Simulation summary

[HISS] Pb2Fe2OS2F2 (space group I4/mmm, No. 139), under 6 GPa: volume = 15.7 Å³ per atom
[TPSS] WV2C2 (space group R-3m): volume = 10.8 Å³ per atom
[r2SCAN] delafossite copper(I) gallium oxide (space group R-3m, No. 166), under 5 GPa: volume = 10.6 Å³ per atom; vs expt.: CuGaO2 (R-3m) at ambient pressure: volume = 11.32 Å³/atom (diffraction)
[rVV10] SiTe2 (silicon ditelluride) (space group Ibam, No. 72), -1.5% biaxial strain parallel to (001): volume = 33.6 Å³ per atom
[PBEsol] Mg4PtZnGe2 (space group P-6m2, No. 187): volume = 18.2 Å³ per atom
[PBEsol] BaZnOTe (space group P3m1): volume = 24.8 Å³ per atom
[rev-vdW-DF2] Sn4SSe2Te (space group Pmm2, No. 25): volume = 29.4 Å³ per atom
[r2SCAN+D4] AgAlO2 (space group P63/mmc): volume = 10.9 Å³ per atom; vs expt.: volume = 11.09 Å³/atom (diffraction)
[OFR2] D019 MoIr3, -1.2% biaxial strain parallel to (11-20): volume = 14.1 Å³ per atom; vs expt.: unstrained MoIr3 (P63/mmc): volume = 14.29 Å³/atom (diffraction)
[HSE12s] Si3C (space group P-3m1, No. 164): volume = 14.6 Å³ per atom
[HSE06] KMg4As3 (space group R-3m, No. 166): volume = 25.2 Å³ per atom
[r2SCAN] Mg2Cd2HgSe5 (space group Imm2): volume = 27.9 Å³ per atom
[PBEsol] ordered Mg0.5Zn0.5S (space group P3m1, No. 156), +2.4% biaxial strain parallel to (0001): volume = 21.4 Å³ per atom
[GAM] NiAs-type IrSn (space group P6_3/mmc, No. 194), under 1.5 GPa: volume = 20.1 Å³ per atom; vs expt.: IrSn (P63/mmc) at ambient pressure: volume = 19.05 Å³/atom (diffraction)
[HSE06+D3(BJ)] ZrAuBr6 (space group P-1, No. 2): volume = 28.4 Å³ per atom
[MACE-MPA-0 (machine-learned potential)] Pb3Zn2Se2Te3 (space group Cm, No. 8): volume = 34.1 Å³ per atom
[PBEsol] RbTlPb2Cl6 (space group R3, No. 146): volume = 33.3 Å³ per atom
[PBEsol+D3(BJ)] Ba2Zn3Sn (space group Pmm2): volume = 27.5 Å³ per atom
[r2SCAN] NaLaRuH6 (space group F-43m): volume = 10.8 Å³ per atom
[r2SCAN] V3PtN (space group Pm-3m, No. 221): volume = 12.0 Å³ per atom
[HSE06] Ca2Cu2Ga (space group C2/m, No. 12): volume = 21.3 Å³ per atom
[LDA] zinc blende gallium(III) nitride (space group F-43m, No. 216), under 3 GPa: volume = 11.4 Å³ per atom; vs expt.: GaN (P63mc) at ambient pressure: volume = 11.52 Å³/atom (diffraction)
[LDA] Al4BP5 (space group R3m, No. 160): volume = 18.4 Å³ per atom
[optB86b-vdW] Mg2Zr2Zn (space group I4/mmm, No. 139): volume = 20.3 Å³ per atom